crystal & space group & system & functional & result & experimental value \\
\hline
(110) Al1 Li1 Se2 surface & I$\bar{4}$2d, tetragonal & thickness t = 6.2 Å & LAK & theoretical minimum direct band gap 3.036 eV & bulk Al1 Li1 Se2 (Pna21): band gap = 3.6 eV (powder, optical band gap) \\
Cd4 S3 Te1 & Cm, monoclinic & - & HSE06 & theoretical minimum direct band gap 1.284 eV & - \\
S3 Te1 W2 & C2/m, monoclinic & atomically thin sheet, 2-layer-thick film & HISS & theoretical minimum direct band gap 2.098 eV; hole effective mass (harmonic mean over directions) 0.660 m0 & - \\
(11$\bar{2}$0) Cd2 Mg1 S4 Zn1 surface & R3m, rhombohedral & thickness t = 10.0 Å & PBEsol & theoretical minimum direct band gap 2.037 eV & - \\
Ca1 Cl1 In1 O2 & C2/m, monoclinic & - & HSE06 & theoretical minimum direct band gap 4.601 eV & - \\
S4 Sn1 Zr1 & C2/m, monoclinic & atomically thin sheet, 2-layer-thick film & rev-vdW-DF2 & theoretical minimum direct band gap 1.447 eV & - \\
Pt1 Se2 & R$\bar{3}$m, rhombohedral & atomically thin sheet, 2-layer-thick film & rev-vdW-DF2 & theoretical minimum direct band gap 1.094 eV & - \\
(11$\bar{2}$0) Cd3 S4 Zn1 surface & R3m, rhombohedral & thickness t = 4.0 Å & HISS & theoretical minimum direct band gap 3.650 eV & - \\
As4 Be1 Sn2 Zn1 & I$\bar{4}$, tetragonal & - & HISS+SOC & theoretical minimum direct band gap 1.347 eV & - \\
(100) Mg1 Pb2 S1 Se2 surface & Imm2, orthorhombic & thickness t = 4.1 Å & PBEsol & theoretical minimum direct band gap 1.974 eV & - \\
(100) Ge3 O8 Zn2 surface & C2/m, monoclinic & thickness t = 14.4 Å & HISS & theoretical minimum direct band gap 5.530 eV & - \\
Al1 Ga4 N2 P3 & - & (11$\bar{2}$0) slab, ca. 7 Å thick, in the ordered crystal's own setting, outermost P sites occupied by Sb & HSE06 & theoretical minimum direct band gap 1.922 eV & - \\